Computed values

compound; symmetry; system; functional; remark; net spin moment [Bohr magnetons per atom]; measured
Ca3MnO4; No. 12; -; PBEsol; -; 0.62; -
(10-10)-oriented MnNiTe2 surface; No. 164; film 3.5 angstroms in thickness; PBEsol; -; 0.98; -
MnSO4; Cmcm; -; HSE06; -; 0.83; -
(100)-oriented CrTaO4 surface; No. 65; film 9.8 angstroms in thickness; PBE; -; 0.50; -
FePS3; -; 2D sheet; vdW-DF2; -; 0.80; -
CdCl2-type CoCl2; R-3m; sheet, 3 layers; HSE06; -; 1.00; -
CrSBr; -; 2D sheet; HSE03; -; 1.00; -
L10 FeNi; P4/mmm; -; PBEsol; -; 1.61; Fe0.5Ni0.5 (alloy, Fm-3m): saturation moment per atom 1.69 μB (experimental value quoted from Swartzendruber et al.)
(110)-oriented FeCoO2 surface; No. 123; film 4.2 angstroms in thickness; PBEsol; not the ground state; 1.74; -
CoPdNi; I4mm; (110) surface, 9.2 Å film; PBE; -; 0.98; -
(001)-oriented FeCoP surface; No. 62; film 6.5 angstroms in thickness; PBEsol; -; 0.70; -
(010)-oriented orthorhombic MnCoSi surface; -; film 7.2 angstroms in thickness; PBEsol; -; 1.24; -
(001)-oriented Cu2Sb-type MnAlGe surface; -; film 11.7 angstroms in thickness; PBEsol; -; 0.70; -
In; -; (001)-oriented slab, t ≈ 12 Å, outermost In atoms replaced with Fe; PBEsol; -; 0.87; -
Co3Ir6Ag2Cu; Pm; -; PBE; -; 0.42; -
MnNiCl2I2; No. 8; 2D sheet, thickness of 2 layers; LDA; -; 1.14; -